First-principles data

DFT-PBE gives Zr₃WRu₂Si₃ (Amm2, No. 38) a density of states within about 0.4 eV of the Fermi level of 0.409 states/eV per atom.
DFT (r2SCAN) predicts that Mn substituting for Ti in TiNbSi4 (F222) (1 in 6) has a density of states within about 0.4 eV of the Fermi level of 0.284 states/eV per atom, a spin polarisation near the Fermi level of 4.79 %, a net spin moment of the cell of 2.84 μB and a largest spin moment on one atom of 2.833 μB.
DFT (r2SCAN) predicts that a silver-for-zinc substitution in NiZnSn₂ (P3̄m1, No. 164) (under -2% of biaxial strain in the (0001) plane, 25% Ag) has a density of states within about 0.4 eV of the Fermi level of 0.373 states/eV per atom.
TPSS gives C substituting for B (site 3 of 3) in V2B3 (Cmcm) (8.33% C) a density of states within about 0.4 eV of the Fermi level of 0.424 states/eV per atom.
DFT-PBEsol gives a lanthanum-for-calcium substitution in CaIn₂ (P6₃/mmc, No. 194) (1 in 12) a density of states within about 0.4 eV of the Fermi level of 0.249 states/eV per atom.
AM05 gives MnFeCo3Ni3 (P-4m2) a density of states within about 0.4 eV of the Fermi level of 1.291 states/eV per atom, a spin polarisation near the Fermi level of 1.59 % and a largest spin moment on one atom of 2.551 μB.
DFT-PBE gives a nickel-for-cobalt substitution (site 4 of 4) in TiTa₂Co₉ (P4/mmm, No. 123) (5.56% Ni) a density of states within about 0.4 eV of the Fermi level of 1.058 states/eV per atom.
DFT (r2SCAN) gives a chromium-for-iron substitution in V₂MnFe (P4/mmm, No. 123) (12.5% Cr) (remark: doubtful) a density of states within about 0.4 eV of the Fermi level of 0.526 states/eV per atom, a spin polarisation near the Fermi level of 24.65 %, a net spin moment of the cell of 6.666 μB and a largest spin moment on one atom of 2.871 μB.
DFT-PBE predicts that L12 ScAl3 (Pm-3m) has a density of states within about 0.4 eV of the Fermi level of 0.323 states/eV per atom.
DFT (LDA) predicts that a selenium-for-arsenic substitution in In₃NAsSb (P3m1, No. 156) (1 in 4) (remark: doubtful) has a density of states within about 0.4 eV of the Fermi level of 0.210 states/eV per atom.
DFT (LDA) gives TiMoTe₄ (P6̄m2, No. 187) a density of states within about 0.4 eV of the Fermi level of 0.426 states/eV per atom.
vdW-DF-cx predicts that HfTi₂NiSi₄ (Pm, No. 6) has a density of states within about 0.4 eV of the Fermi level of 0.553 states/eV per atom.
DFT-PBEsol gives a gold-for-palladium substitution in RuPd₂NiGe₂ (P4̄m2, No. 115) (1 in 8) (remark: doubtful) a density of states within about 0.4 eV of the Fermi level of 0.668 states/eV per atom.
DFT (r2SCAN) predicts that RuCuAl4 (R-3m) has a density of states within about 0.4 eV of the Fermi level of 0.373 states/eV per atom.
DFT-PBE gives neutral antisite nickel on the arsenic sublattice in niccolite (nickel arsenide) (32-atom cell) a density of states within about 0.4 eV of the Fermi level of 0.670 states/eV per atom.
DFT-PBE predicts that a nitrogen-for-oxygen substitution in cubic rhenium trioxide (1 in 24) (remark: doubtful) has a density of states within about 0.4 eV of the Fermi level of 0.217 states/eV per atom.
DFT-PBE predicts that Pt₄Pd₄Te₁₅S (P3m1, No. 156) has a density of states within about 0.4 eV of the Fermi level of 0.464 states/eV per atom.
revPBE predicts that Sr₂SbVO₆ (Pm, No. 6) (remark: doubtful) has a density of states within about 0.4 eV of the Fermi level of 0.150 states/eV per atom.
WC predicts that neutral antisite gold on the sodium sublattice (next to 4 Na and 4 Sn) in Na₂AuSn (F4̄3m, No. 216) (32-atom cell) has a density of states within about 0.4 eV of the Fermi level of 0.309 states/eV per atom.
DFT (LDA) predicts that Co₂NiSi₆ (P3̄m1, No. 164) has a density of states within about 0.4 eV of the Fermi level of 0.257 states/eV per atom.
DFT (r2SCAN) predicts that TaNbSe₂Te₂ (P6̄m2, No. 187) (remark: doubtful) has a density of states within about 0.4 eV of the Fermi level of 0.757 states/eV per atom.
DFT-PBE gives a neutral vacancy on the gallium sublattice in CaGa₂Sb₂ (R3̄m, No. 166) (35-atom cell) a density of states within about 0.4 eV of the Fermi level of 0.232 states/eV per atom.
DFT (LDA) gives an antimony-for-lead substitution in TiPbS₂Se₂ (P3m1, No. 156) (1 in 4) a density of states within about 0.4 eV of the Fermi level of 0.436 states/eV per atom.
DFT (LDA) gives NiSi2 (Fm-3m) a density of states within about 0.4 eV of the Fermi level of 0.280 states/eV per atom.
DFT (LDA) predicts that neutral nitrogen in an interstitial position in A15 trimolybdenum silicide (Pm3̄n, No. 223) (32-atom cell) has a density of states within about 0.4 eV of the Fermi level of 0.490 states/eV per atom.
PBE+rVV10L predicts that CoNi₄Si₁₀ (Immm, No. 71) has a density of states within about 0.4 eV of the Fermi level of 0.238 states/eV per atom.
DFT (LDA) predicts that Ti₂CN (Pmm2, No. 25) (remark: doubtful) has a density of states within about 0.4 eV of the Fermi level of 0.659 states/eV per atom.
r2SCAN+D3(BJ) predicts that a phosphorus-for-sulfur substitution (next to 1 Mo and 2 W) in WMo₂ReS₈ (Pmm2, No. 25) (6.25% P) has a density of states within about 0.4 eV of the Fermi level of 0.254 states/eV per atom.
DFT (LDA) gives CuCrSe2 (R3m) a density of states within about 0.4 eV of the Fermi level of 0.301 states/eV per atom, a spin polarisation near the Fermi level of 29.42 % and a largest spin moment on one atom of 2.672 μB.
PBEsol+D3(BJ) gives Ga₂NP (P3m1, No. 156) a density of states within about 0.4 eV of the Fermi level of 0.069 states/eV per atom.
DFT (r2SCAN) gives TaWCo₆ (P6̄m2, No. 187) a density of states within about 0.4 eV of the Fermi level of 0.809 states/eV per atom.
WC gives fcc cobalt a density of states within about 0.4 eV of the Fermi level of 1.127 states/eV per atom, a spin polarisation near the Fermi level of -62.77 % and a largest spin moment on one atom of 1.631 μB. In the lab, Co (cubic close-packed (fcc), nanocrystalline, Fm-3m) shows an ordered moment of 1.8 μB (film, 21.6 nm, for Co, 300 K, SQUID magnetometry).